Calculated properties

RuLaSrBaO6 (space group F-43m) was studied in r2SCAN+rVV10 (remark: not the ground state), where its volume equals 15.4 Å³ per atom.

Within DFT (LDA), SrCl2 (space group R-3m) (remark: doubtful: it relaxed to a cell whose proportions differ from the given one's by over 8%) is found to have a volume of 27.3 Å³ per atom. Experiment gives SrCl2 (Fm-3m) a volume of 28.23 Å³/atom (diffraction).

Within DFT-HSE06, cubic ZnO2 is found to have a volume of 9.8 Å³ per atom.

Within DFT-r2SCAN, SnGe4Se5 (space group C2/m) (-1% uniaxial strain along [100]) is found to have a volume of 23.1 Å³ per atom.

Within DFT-r2SCAN, PbGe9 (space group I-4m2) ((100) in-plane biaxial strain of +0.5%) is found to have a volume of 24.6 Å³ per atom.

Within DFT-PBEsol, Pd8Se7S (space group P1) is found to have a volume of 19.1 Å³ per atom.

Within vdW-DF-cx, AlPtFe (space group P6_3/mmc) is found to have a volume of 13.8 Å³ per atom.

Nb2SrBa3O9 (space group P-3m1) (uniaxial [11-20] strain of +2.4%) was studied in r2SCAN+rVV10, where its volume equals 15.8 Å³ per atom. As measured, unstrained Nb2SrBa3O9 (P63/mmc) has a volume of 16.33 Å³/atom (diffraction).

Within DFT-PBEsol, yttrium gallium garnet (Ga5Y3O12) is found to have a volume of 11.5 Å³ per atom. Measurements on it find a volume of 11.55 Å³/atom (diffraction).

Within DFT-PBEsol, GaCoRuTa (space group P-43m) is found to have a volume of 13.6 Å³ per atom.

Within MACE-MPA-0 (machine-learned potential), Co4V3TaGe4 (space group P-1) is found to have a volume of 13.3 Å³ per atom.

Within PBEsol+SOC, Ba3SiS4O (space group R3m) is found to have a volume of 27.0 Å³ per atom.

Within SevenNet-l3i5 (machine-learned potential), Sc2S (space group P6_3mc) is found to have a volume of 20.9 Å³ per atom.

Within rev-vdW-DF2, W3Se2Te4 (space group P3m1) is found to have a volume of 24.5 Å³ per atom.

Within DFT-r2SCAN, CrHfN (space group P4/nmm) is found to have a volume of 11.8 Å³ per atom.

Ru3HfC (space group Pm-3m) ((110) in-plane biaxial strain of +0.8%) was studied in OFR2, where its volume equals 13.4 Å³ per atom.